DFT results

Experiment gives unstrained Si (Fd-3m) a volume of 20.02 Å³/atom (diffraction). optB88-vdW gives simple cubic Si (+0.75% biaxial strain in the (001) plane) (remark: doubtful: the k-mesh, or the interpolation on it, may be too coarse) an average volume per atom of 17.4 A^3/atom.
DFT (LDA) gives YGe2 [I41/amd] an average volume per atom of 20.4 A^3/atom.
DFT-PBEsol predicts that LiIn2F6 [P321] has an average volume per atom of 13.9 A^3/atom.
PET-OMat-S (machine-learned potential) gives NpPt [Cmcm] an average volume per atom of 22.6 A^3/atom.
rVV10 predicts that ordered Al0.25Ga0.75SnSe [Pm] has an average volume per atom of 29.7 A^3/atom.
r2SCAN+D3(BJ) gives SbTeSe4 [C2/c] an average volume per atom of 26.9 A^3/atom.
Experimentally, unstrained Ti2Pd (I4/mmm) has a volume of 16.00 Å³/atom (diffraction). DFT-r2SCAN gives C11b Ti2Pd (+1.5% uniaxial strain along [001]) an average volume per atom of 16.0 A^3/atom.
SevenNet-0 (machine-learned potential) gives Co8NiAg [P3m1] (+3% biaxial strain in the (11-20) plane) an average volume per atom of 12.2 A^3/atom.
SevenNet-0 (machine-learned potential) predicts that ordered MgZr0.5Ti0.5O3 [R3] (+1% biaxial strain in the (11-20) plane) has an average volume per atom of 11.4 A^3/atom.
PET-OMat-S (machine-learned potential) predicts that GdMnSi [P4/nmm] (+1% biaxial strain in the (100) plane) has an average volume per atom of 18.7 A^3/atom.
DFT-r2SCAN gives ordered Ge0.8Sn0.2O [I4] an average volume per atom of 15.5 A^3/atom.
r2SCAN+D3(BJ) gives tetragonal CHN [I4mm] (at 1.5 GPa) an average volume per atom of 11.2 A^3/atom.
DFT-r2SCAN predicts that Pb3Sn2ZnS6 [C2/m] has an average volume per atom of 24.7 A^3/atom.
DFT-r2SCAN gives stannite Cu2ZnSiTe4 [I-42m] (+3% uniaxial strain along [110]) an average volume per atom of 26.9 A^3/atom.
DFT-HSE06 gives Fe6C3N2 [R-3m] an average volume per atom of 8.8 A^3/atom.
DFT-r2SCAN gives Ru4FeAl3 [P4/mmm] (-1.5% uniaxial strain along [001]) an average volume per atom of 13.1 A^3/atom.
Experiment gives C5H10N2O5 (C2/c) a volume of 8.90 Å³/atom (150 K, diffraction). PET-OMAD-S+D3(BJ) (machine-learned potential) predicts that C5H10N2O5 [C2/c] has an average volume per atom of 8.4 A^3/atom.
Stillinger-Weber (force field) predicts that ordered ZnSe0.5Te0.5 [R3m] has an average volume per atom of 25.6 A^3/atom.
DFT-r2SCAN gives CaAsF [Cmcm] an average volume per atom of 18.2 A^3/atom.
PET-MAD-S 1.6 (machine-learned potential) gives HfTi4N [C2/c] (+1.2% biaxial strain in the (010) plane) an average volume per atom of 16.1 A^3/atom.
MS2 predicts that MgC2 [P42/mnm] (-0.8% biaxial strain in the (001) plane) has an average volume per atom of 12.4 A^3/atom.
PET-OMat-S (machine-learned potential) gives Co4CuAg [P4/mmm] an average volume per atom of 12.2 A^3/atom.
PBE+U predicts that SrCo2Mn2O8 [R-3] has an average volume per atom of 12.2 A^3/atom.
SevenNet-0 (machine-learned potential) gives InSnTe2 [P4/mmm] an average volume per atom of 32.3 A^3/atom.
r2SCAN+D3(BJ) predicts that C18H10S4 [P-1] (at 4 GPa) has an average volume per atom of 9.9 A^3/atom.
DFT-HSE06 predicts that Al2Se3S2 [Cm] (+1% uniaxial strain along [010]) has an average volume per atom of 24.4 A^3/atom.
MACE-MPA-0+D3(BJ) (machine-learned potential) predicts that SrCdTi2N4 [P4mm] has an average volume per atom of 13.5 A^3/atom.
EAM (force field) predicts that NiPtAg4Cu10 [Pm] (+3% uniaxial strain along [001]) has an average volume per atom of 13.6 A^3/atom.
Measurements on ZnSe (F-43m) find a volume of 22.76 Å³/atom (diffraction). PET-MAD-S 1.6+D3(BJ) (machine-learned potential) predicts that ZnSe [P63mc] has an average volume per atom of 22.3 A^3/atom.
MACE-MPA-0 (machine-learned potential) predicts that ordered Ba0.75Sr0.25CuO2 [Cm] has an average volume per atom of 16.5 A^3/atom.
DFT-PBEsol predicts that MgSnSe2 [P4/mmm] has an average volume per atom of 23.7 A^3/atom.
SevenNet-l3i5 (machine-learned potential) predicts that Ag3Co3Al [R3m] has an average volume per atom of 14.5 A^3/atom.